Simulation summary

hexagonal lithium phosphide (space group P6₃/mmc) (biaxially strained by -1% in the (0001) plane) was studied in MS2, where its mean atomic volume equals 14.2 Å3/atom. Experiment gives unstrained Li3P (P63/mmc) a volume of 14.63 Å³/atom (167 K, diffraction).
TaRhCo₂ (space group P4/mmm) was studied in DFT-LDA, where its mean atomic volume equals 12.2 Å3/atom.
CdZn2S3 (space group P3m1) was studied in AM05, where its mean atomic volume equals 21.6 Å3/atom.
Within PET-OMAD-S (machine-learned potential), In₃PSb₂ (space group Imm2) is found to have a mean atomic volume of 31.2 Å3/atom.
Within r²SCAN, B2 ruthenium aluminide (space group Pm3̄m) is found to have a mean atomic volume of 13.3 Å3/atom. As measured, it has a volume of 13.39 Å³/atom (diffraction).
wurtzite CdSe (space group P63mc) (at 4 GPa) was studied in GGA-PBE, where its mean atomic volume equals 27.9 Å3/atom. As measured, CdSe (P63mc) at ambient pressure has a volume of 28.05 Å³/atom (diffraction).
Hf₂WCN₂ (space group P3m1) was studied in r²SCAN, where its mean atomic volume equals 11.4 Å3/atom.
Within GGA-PBE, zinc-blende SiGe (space group F4̄3m) is found to have a mean atomic volume of 22.1 Å3/atom.
InBN₂ (space group P4̄m2) (biaxially strained by -0.5% in the (001) plane) was studied in GGA-PBE, where its mean atomic volume equals 10.2 Å3/atom.
wurtzite zinc sulphide was studied in CHGNet 0.3.0 (machine-learned potential), where its mean atomic volume equals 20.3 Å3/atom. Measurements on it find a volume of 19.81 Å³/atom (diffraction).
SrAlSi (space group P6̄m2) was studied in optB88-vdW, where its mean atomic volume equals 25.1 Å3/atom.
PtPb (space group P63/mmc) was studied in r²SCAN, where its mean atomic volume equals 22.2 Å3/atom. In the lab, it shows a volume of 21.49 Å³/atom (diffraction).
Within GGA-PBE, InBP2 (space group P3m1) is found to have a mean atomic volume of 18.4 Å3/atom.
Within GGA-PBE, WGeC₂ (space group P4̄m2) is found to have a mean atomic volume of 13.1 Å3/atom.
Within GGA-PBE, wurtzite GaN (space group P63mc) (-0.75% biaxial strain in the (0001) plane) is found to have a mean atomic volume of 12.0 Å3/atom. Experimentally, unstrained GaN (P63mc) has a volume of 11.52 Å³/atom (diffraction).
B₂AsSb (space group R3m) (under an applied pressure of 8 GPa) was studied in GGA-PBEsol, where its mean atomic volume equals 14.9 Å3/atom.